Simulation summary

MN15-L predicts that S substituting for O (site 4 of 4) in β-Li3TaO4 (space group C2/c) (1 in 16) has a theoretical maximum bandgap in the neighbourhood of the Fermi energy of 3.695 eV and a theoretical electronic gap between occupied and empty levels of 3.695 eV. Measurements on undoped Li3TaO4 (C2/c) find a smallest direct gap of 4.85 eV (diffuse reflectance). DFT-HSE06 predicts that the (100) surface plane of MoTi (space group Pmmn) (6.6 Å film) has a near-Fermi-level density of states (DOS, window half-width ≈ 0.2 eV) of 0.970 states/eV per atom. DFT-HSE06 predicts that the (101) surface plane of Sn₃YLa₄ (space group I4/mcm) (11.1 Å film) has a vacuum work function of 3.07 eV. DFT-r2SCAN gives AgP₃O₈ (space group C2/m) a theoretical maximum bandgap in the neighbourhood of the Fermi energy of 3.529 eV and a theoretical electronic gap between occupied and empty levels of 3.529 eV. HSEsol gives InPdTiZr (space group P4mm) a near-Fermi-level density of states (DOS, window half-width ≈ 0.2 eV) of 0.709 states/eV per atom and an average vF of 3.612 10⁵ m/s. DFT-HSE06 gives a neutral silver-on-aluminum antisite in Al₃Ag₄ (space group R3) (28-atom cell) a near-Fermi-level density of states (DOS, window half-width ≈ 0.4 eV) of 0.230 states/eV per atom. HSE12 gives a slab model of the (001) surface of NiMoB₂ (about 13 Å thick (on the ordered crystal's own axes), with Pt for the outermost Ni) a theoretical E_gap of 0.00 eV. DFT-PBEsol predicts that Sn₄AuCu₃Sr₂ (space group P1) has a near-Fermi-level density of states (DOS, window half-width ≈ 0.4 eV) of 0.380 states/eV per atom and a ΔE_mix vs. C2/m SrCu₂Sn₂ and C2/m SrAu₂Sn₂ of -0.115 meV/atom. DFT (LDA) predicts that Al₂Ru₃Mo (space group P4/mmm) (remark: doubtful: it includes the strain energy of another functional's geometry) has a formation energy of -0.45 eV per atom. DFT-r2SCAN predicts that a germanium dopant on a tin site in SrSnO₃ (strontium stannate) (space group Imma) (1 in 6) has a unit-cell parameter a of 5.665 Å, a cell length b of 7.982 Å, a c-axis length of 5.706 Å, a ⟨d⟩ from the doped site to its 6 NNs of 1.932 Å and a relative change in volume per atom of -2.737 %. DFT-HSE06 predicts that the (110) surface plane of InIr₂W (space group P4/mmm) (4.0 Å film) has a near-Fermi-level density of states (DOS, window half-width ≈ 0.2 eV) of 0.650 states/eV per atom. MACE-MPA-0 (machine-learned potential) predicts that Ag₄SrBa₃As₂Sb₂ (space group Cm) has a B0 of 39 GPa. PBEsol+DMFT gives Li substituting for Co (site 1 of 2) in Co2Si (space group Pnma) (1 in 16) a max. long-lived d moment (PM state) of 0.330 μ_B and a largest equal-time local magnetic moment of any d shell of 1.409 μ_B. BLYP gives neutral nitrogen in an interstitial position in SnCu₃Pt₄ (space group I4/mmm) (32-atom cell, from the pure elements) (remark: doubtful: it includes the strain energy of another functional's geometry) a defect formation energy of 4.30 eV. PET-MAD-S 1.6 (machine-learned potential) gives Cs₂GeF₂BrCl₃ (space group Fmm2) a maximum zone-centre vibrational frequency of the computational cell of 575.9 cm-1. DFT-HSE06 gives Ti2NiAl3 (space group P63/mmc) a magnetization M of 0.49 Bohr magnetons per atom. DFT-r2SCAN predicts that a slab model of the (100) surface of SnRuCa (about 9 Å thick (on the ordered crystal's own axes), with Cd for the outermost Ca) (remark: doubtful: a label or description may not fit the structure that was computed) has a vacuum work function of 4.31 eV. DFT-PBEsol predicts that Ta₄HfCN₃ (space group Cm) has a near-Fermi-level density of states (DOS, window half-width ≈ 0.4 eV) of 0.371 states/eV per atom and a ΔE_mix vs. I4/m HfTa₄N₄ and I4/m HfTa₄C₄ of -2.879 meV/atom. DFT-HSE06 gives a neutral gold-on-zirconium antisite (14-fold site) in AuZr₃C (space group Cmcm) (30-atom cell, from the pure elements) (remark: doubtful: it includes the strain energy of another functional's geometry) a defect formation energy of 2.50 eV. rev-vdW-DF2 gives a neutral Te vacancy (site 2 of 2) in Pt4SSe5Te2 (space group Pm) (24-atom cell, from the pure elements) a defect formation energy of 1.99 eV. TPSS gives Bi₃Sb₅O₁₄ (space group P1) (remark: doubtful: it includes the strain energy of another functional's geometry) a formation energy of -1.27 eV per atom. DFT-r2SCAN predicts that a neutral indium vacancy defect in InSc₂YN₄ (space group Cmmm) (32-atom cell) has a mean outward relaxation of the nearest neighbours around the defect of 0.096 Å and a largest displacement of a host atom of 0.131 Å. rev-vdW-DF2 predicts that the (010) surface plane of Cr₅V (space group Cmmm) (12.0 Å film) (remark: doubtful: it includes the strain energy of another functional's geometry) has a γ_surf of 3.54 J/m2. DFT-r2SCAN predicts that a neutral silver vacancy defect in Bi₂Ag₂RbCs₃ (space group Pm) (32-atom cell) has a mean outward relaxation of the nearest neighbours around the defect of -0.004 Å and a largest displacement of a host atom of 0.295 Å. DFT-PBEsol gives the (001) surface plane of Ga₂IrSc (space group P2₁/m) (14.4 Å film) a near-Fermi-level density of states (DOS, window half-width ≈ 0.2 eV) of 0.586 states/eV per atom. r²SCAN+rVV10 predicts that a sheet of NiSeS (space group R-3m) (2 layers) has a near-Fermi-level density of states (DOS, window half-width ≈ 0.2 eV) of 0.456 states/eV per atom. DFT-HSE06 predicts that the (110) surface plane of RhMnHf₂ (space group P4/mmm) (4.5 Å film) (remark: doubtful: it includes the strain energy of another functional's geometry) has a γ_surf of 1.68 J/m2. HISS gives a slab model of the (100) surface of Zn₃Au₂Sc₂ (about 9 Å thick (on the ordered crystal's own axes), with Pt for the outermost Au) a vacuum work function of 3.48 eV. r²SCAN+SOC gives a neutral Cu vacancy (site 5 of 5) in SrMgCu10 (space group Pmmm) (24-atom cell) a near-Fermi-level density of states (DOS, window half-width ≈ 0.4 eV) of 0.321 states/eV per atom. PET-OMat-S (machine-learned potential) gives a neutral titanium vacancy defect in Co₆MoTi (space group P4/mmm) (32-atom cell, from the pure elements) a defect formation energy of 4.05 eV. r²SCAN+SOC predicts that a neutral gold-on-magnesium antisite in Au₃Mg₂Ca₃ (space group P6₃/mcm) (32-atom cell, from the pure elements) (remark: doubtful: it includes the strain energy of another functional's geometry) has a defect formation energy of -0.17 eV. DFT-r2SCAN gives the (11-20) surface plane of Cu₂NiCo₄ (space group R-3m) (3.7 Å film) a vacuum work function of 4.35 eV.